Calculations on titanium tantalum tungsten silicide (TiTaW2Si2) (space group Fmm2, orthorhombic) with PBEsol yield a cell volume per atom of 15 Å³ per atom.
Calculations on Ag3Na2F4Br (space group Cm, monoclinic) with LDA yield a cell volume per atom of 15 Å³ per atom.
Calculations on intermetallic V3Mo3Ni2 (space group R32, rhombohedral) with PBEsol yield a cell volume per atom of 13 Å³ per atom.
With PBEsol+D3(BJ), we obtain for cadmium mercury telluride (Cd3HgTe4) (space group R3m, rhombohedral) ([1-100] axis strained uniaxially by +2.25%) a cell volume per atom of 34 Å³ per atom.
Calculations on SnBe2SiP4 (space group I-4, tetragonal) ((001)-plane biaxial strain: +2%) with vdW-DF3-opt1 yield a cell volume per atom of 19 Å³ per atom.
Calculations on Rb3CsH4Po4 (space group Imm2, orthorhombic) with r2SCAN yield a cell volume per atom of 35 Å³ per atom.
With MS-B86bl, we obtain for molybdenum tantalum niobium carbide (MoTaNbC3) (space group P-3m1, trigonal) a cell volume per atom of 11 Å³ per atom.
Calculations on Mo2C (space group P-3m1) with LDA yield a cell volume per atom of 12 Å³ per atom.
With PBEsol, we obtain for scandium aluminum nitride (ScAlN2) (space group P4/mmm, tetragonal) ((001)-plane biaxial strain: +3.6%) a cell volume per atom of 10 Å³ per atom.
Calculations on Sn5GeSi4C2 (space group Cm, monoclinic) ((001)-plane biaxial strain: -2%) with HSEsol yield a cell volume per atom of 20 Å³ per atom.
With SG4, we obtain for L12 Pd3Sn (space group Pm-3m) a cell volume per atom of 16 Å³ per atom. As measured, it has a volume of 15.71 Å³/atom (diffraction).
Calculations on Hf2TiRu3Fe3Ge3 (space group Imm2) with HSE06 yield a cell volume per atom of 14 Å³ per atom.
With r2SCAN, we obtain for ScSeO3Cl (space group P21/m, monoclinic) a cell volume per atom of 17 Å³ per atom.
Calculations on tantalum niobium indium carbide (TaNbInC) (space group P-3m1, trigonal) with rev-vdW-DF2 yield a cell volume per atom of 16 Å³ per atom.
Calculations on RuO2 (space group P42/mnm) with rVV10 yield a cell volume per atom of 11 Å³ per atom. Experiment gives it a volume of 10.46 Å³/atom (diffraction).
Calculations on intermetallic CaMgZnAl (space group F-43m, cubic) (at p = 3 GPa) with HSE06 yield a cell volume per atom of 20 Å³ per atom.
Calculations on Al5P4Sb (space group Imm2, orthorhombic) with GFN1-xTB (tight binding) yield a cell volume per atom of 22 Å³ per atom.
Calculations on intermetallic ScNi2Pb (space group Fm-3m, cubic) with SevenNet-l3i5 (machine-learned potential) yield a cell volume per atom of 16 Å³ per atom.
With PET-OMAD-S (machine-learned potential), we obtain for Zn2SO (space group P-4m2, tetragonal) a cell volume per atom of 15 Å³ per atom.
With r2SCAN, we obtain for intermetallic HfZrSn (space group P4/nmm, tetragonal) a cell volume per atom of 23 Å³ per atom.
Calculations on Na2TeI6 (space group P-31m, trigonal) with optB88-vdW yield a cell volume per atom of 39 Å³ per atom.
Calculations on SnGe5C2 (space group Cmm2, orthorhombic) (at p = 4 GPa) with r2SCAN yield a cell volume per atom of 17 Å³ per atom.
Calculations on PtHf2Se3STe2 (space group Cm, monoclinic) ((001)-plane biaxial strain: +2%) with rVV10 yield a cell volume per atom of 27 Å³ per atom.
Calculations on MoTa2AsP2 (space group Amm2, orthorhombic) with r2SCAN yield a cell volume per atom of 16 Å³ per atom.